Computed values

Task: estimate the revPBE result for a sheet of WReO6 (remark: doubtful).
Answer: work function 5.78 eV

Task: estimate the r²SCAN result for BaSrZr2O6 (Cmcm) (-0.8% biaxial strain in the (001) plane).
Answer: electron effective mass 0.59 m_e

Q: What does MACE-MPA-0 (machine-learned potential) give for strontium zinc tantalum oxide (SrZnTaO4) (I4mm) (remark: without LO-TO splitting)?
A: The highest zone-center phonon is 636 cm-1.

Q: What does PW91 give for NiTeSe (P3m1) (ε_[0001] = -1%, uniaxial)?
A: The volume is 20.5 Å³/atom.

Task: estimate the PBEsol result for intermetallic PtPdAuCd (P2/m) (-1.5% equibiaxial strain in (001)).
Answer: longest distance from Au to its first shell of neighbours 2.853 Å and strain normal to the (001) plane 1.423 %

Task: estimate the PBEsol result for Ag2LiCl2Br (P3m1) (+1.5% equibiaxial strain in (0001)).
Answer: electron effective mass 0.29 m_e

Task: estimate the r²SCAN result for B2 ScCd (Pm-3m).
Answer: density 5.983 g/cm³, mean distance to the nearest neighbour 3.050 Å, lattice constant a 3.522 Å and mean distance from the Sc site to its 8 nearest neighbours 3.050 Å
In experiments on it, a = 3.513 Å (CsCl type, 298 K).

Q: What does PBE give for ilmenite magnesium titanium trioxide?
A: The density is 3.797 g/cm³, the mean distance to the nearest neighbour is 1.913 Å, the lattice constant a is 5.096 Å, the lattice constant c is 14.02 Å and the mean distance from the Mg site to its 6 nearest neighbours is 2.120 Å.
As measured, it has a density of 3.895 g/cm³ (geikielite, 299 K, X-ray cell volume) and a = 5.054, c = 13.898 Å (ilmenite, ceramic, hexagonal setting, X-ray diffraction).

Q: What does revTPSS give for Mg3Al2N4 (C2/c) (+1.2% uniaxial strain along [100])?
A: The electron effective mass is 0.26 m_e.

Task: estimate the SevenNet-l3i5 (machine-learned potential) result for Nb2GeC (P3m1).
Answer: shear modulus (Hill average) 24.81 GPa, Young's modulus (Hill average) 69.42 GPa, elastic constant C11 138.8 GPa, elastic constant C12 66.50 GPa, elastic constant C13 113.9 GPa and elastic constant C33 281.6 GPa

Q: What does PBEsol give for intermetallic MnZn3 (P6_3/mmc) (ε_[1-100] = +1%, uniaxial)?
A: The mean transverse strain is -0.298 %.

Q: What does PET-OMat-S (machine-learned potential) give for Ga3NPAs (P3m1)?
A: The volume is 18.6 Å³/atom.

Task: estimate the PET-OMat-S (machine-learned potential) result for CuAlSiSe4 (I-4).
Answer: elastic constant C44 36.11 GPa

Task: estimate the PET-OMat-S (machine-learned potential) result for NiV2O6 (P-1) (+2% uniaxial strain along [001]).
Answer: volume 11.6 Å³/atom
In experiments on unstrained NiV2O6 (P-1), the volume is 10.88 Å³/atom (diffraction).

Task: estimate the SevenNet-0 (machine-learned potential) result for CaCd2ZnO4 (Pm).
Answer: formation energy -1.58 eV/atom

Task: estimate the PW91 result for a freestanding sheet of gallium monosulfide (GaS) (uniaxial ε = +1.6% along the shortest lattice translation).
Answer: energy relative to the unstrained cell 1.495 meV/atom and uniaxial stress, positive in tension 1.107 N/m

Task: estimate the PBEsol result for intermetallic Fe2Pt3Pd3 (P4mm).
Answer: magnetic moment 1.07 μB/atom

Task: estimate the LDA result for PbHgSeTe (P3m1).
Answer: density 7.352 g/cm³, mean distance to the nearest neighbour 2.781 Å, lattice constant a 4.329 Å, lattice constant c 8.549 Å and mean distance from the Hg site to its 4 nearest neighbours 2.685 Å

Q: What does r²SCAN give for disodium carbonate (Na2CO3) (C2/m)?
A: The lattice constant a is 8.813 Å, the lattice constant b is 5.276 Å, the lattice constant c is 5.951 Å, the density is 2.612 g/cm³, the mean distance to the nearest neighbour is 1.663 Å and the β of the conventional cell is 103.1 °.
As measured, Na2CO3 (C2/m) has a = 8.92, b = 5.245, c = 6.05 Å (single crystal, 295 K, single-crystal X-ray diffraction, on the paper's own axes) and a density of 2532 kg/m³ (293 K).

Q: What does PBEsol give for TiSi2O6 (C222) (at 12 GPa) (remark: doubtful)?
A: The electron effective mass is 3.66 m_e.

Task: estimate the MACE-MPA-0 (machine-learned potential) result for hafnium vanadium hydride (HfV2H4) (I4_1/a) (+2% equibiaxial strain in (100)).
Answer: volume 8.4 Å³/atom

Task: estimate the PBEsol result for PbGe (P3m1).
Answer: lattice constant a 3.932 Å, lattice constant c 11.82 Å, density 8.805 g/cm³ and mean distance to the nearest neighbour 2.801 Å

Task: estimate the SevenNet-l3i5+D3(BJ) (machine-learned potential) result for HfSiC2 (R3m).
Answer: lowest optical phonon at the zone centre (negative if imaginary) 21.50 cm⁻¹

Task: estimate the r²SCAN result for manganous sulfide (MnS) (P6_3/mmc).
Answer: calculated band gap 0.82 eV